Computed values

According to r²SCAN, KVN2 (Fd-3m) has a mean atomic volume of 17 Å³ per atom.

According to LDA+SOC, tetragonal MgMnPt$_2$N (P4/mmm) (remark: not the ground state) has a density of electronic states g(E) within roughly 0.2 eV on either side of the Fermi level of 0.699 states/eV per atom, a maximum spin magnetic moment on a single atom of 2.097 μB and a largest single-atom μ$_{orb}$ (magnitude) of 0.047 μB.

At the r²SCAN+rVV10 level, triclinic Ta$_5$VRhNi (P1) shows a density of electronic states g(E) within roughly 0.4 eV on either side of the Fermi level of 0.812 states/eV per atom.

According to r²SCAN+D3(BJ), orthorhombic VOBr$_3$ (Aem2) has a lattice constant a of 8.357 Å, a b of 11.38 Å, a lattice constant c of 6.530 Å, a volumetric mass density of 3.281 g/cm3 and an average distance from each atom to its closest neighbor of 2.000 Å.

According to r²SCAN, tetragonal Sc$_4$IrCu$_3$ (I4/mmm) (I4/mmm order with 50% unlike pairs) has a density of electronic states g(E) within roughly 0.4 eV on either side of the Fermi level of 0.651 states/eV per atom and an energy difference ΔE with respect to the P4/mmm ordered configuration of -17.59 meV per atom.

At the PBEsol level, tetragonal MgSc$_2$Fe (P4/mmm) (+1% biaxial strain in the (001) plane) shows a lowest zone-centre optic mode frequency (negative when imaginary) of 124.5 cm⁻¹.

According to r²SCAN+D3(BJ), Se2S (P1) (-3.6% biaxial strain in the (001) plane, other dimensions held) has a direction-averaged hole mass m$_h$ (harmonic mean) of 0.879 m_0, an E$_{strained}$ − E$_{unstrained}$ of 7.387 meV per atom and an average of the two in-plane principal stresses (tension taken as positive) of -1.155 GPa.

According to PBEsol, tetragonal YCuC (P4$_2$/mmc) has an incompressibility of 127 GPa.

At the LDA level, tetragonal Y$_6$Ga$_2$CN (P4/mmm) shows a density of electronic states g(E) within roughly 0.2 eV on either side of the Fermi level of 0.319 states/eV per atom.

According to r²SCAN+D3(BJ), monoclinic Ti$_2$NbSnS$_8$ (P2/m) has a density of electronic states g(E) within roughly 0.4 eV on either side of the Fermi level of 0.318 states/eV per atom, a VRH shear modulus G of 28.08 GPa, an aggregate Young's modulus Y (VRH) of 68.78 GPa and a ν (Hill average) of 0.225.

At the PBEsol level, MgIn2ZrN4 (Pmm2) shows an incompressibility of 147 GPa.

According to r²SCAN, monoclinic ordered Mg$_{0.4}$Cd$_{0.4}$Hg$_{0.2}$Te (Cm) (+2% biaxial strain in the (001) plane) has a lattice constant a of 15.57 Å, a b of 4.716 Å, a lattice constant c of 11.25 Å, a volumetric mass density of 5.242 g/cm3, an average distance from each atom to its closest neighbor of 2.824 Å and a shortest Cd–neighbor distance in the first coordination shell of 2.848 Å.

At the PBEsol level, Be2Zn5S4Se3 (R3m) shows a mean atomic volume of 19 Å³ per atom.

According to SG4, tetragonal CaYPd$_4$Si$_2$P$_2$ (P4mm) (+3% uniaxial strain along [110]) has a mean atomic volume of 17 Å³ per atom.

At the HSE06 level, tetragonal Gd$_2$MoO$_6$ (I-42m) (at 16 GPa) shows a calculated VBM–CBM gap of 4.6 eV. Experimentally, Gd2MoO6 (C2/c) at ambient pressure has a band gap of 3.28 eV (powder, absorption edge from reflection spectrum).

At the r²SCAN+D3(BJ) level, orthorhombic YLu$_3$Cu$_4$C$_4$ (Fmm2) shows a mean atomic volume of 15 Å³ per atom.

According to evGW0@r²SCAN, monoclinic Cs$_2$H$_2$Te (C2/c) has a calculated minimum direct band gap of 4.751 eV.

At the PBEsol level, gamma′-TaCo$_3$ (+1.5% uniaxial strain along [111]) shows a mean atomic volume of 12 Å³ per atom. When unstrained TaCo3 (Pm-3m) is measured, the volume is 12.36 Å³/atom (diffraction).

At the rev-vdW-DF2 level, trigonal Ga$_3$TiSn$_2$N$_2$ (P3m1) shows a density of electronic states g(E) within roughly 0.2 eV on either side of the Fermi level of 0.368 states/eV per atom.

At the PBEsol level, Cd3Mg3S4Se2 (C2/m) (remark: doubtful) shows an average electron effective mass of 0.26 m_0.

At the r²SCAN level, CuFeBi (P4/nmm) (+0.8% uniaxial strain along [001]) shows a calculated VBM–CBM gap of 0.0 eV.

At the r²SCAN level, monoclinic AlAsS$_2$ (P2/c) (at 6 GPa) shows a density of electronic states g(E) within roughly 0.2 eV on either side of the Fermi level of 0.147 states/eV per atom.

According to WC, orthorhombic TiRuNi$_3$Al$_3$ (Amm2) (remark: doubtful: it includes the strain energy of another functional's geometry) has an E$_{form}$ of -0.6 eV atom⁻¹.

At the LDA level, cubic perovskite LaCuO$_3$ (at 8 GPa) shows a density of electronic states g(E) within roughly 0.2 eV on either side of the Fermi level of 0.207 states/eV per atom.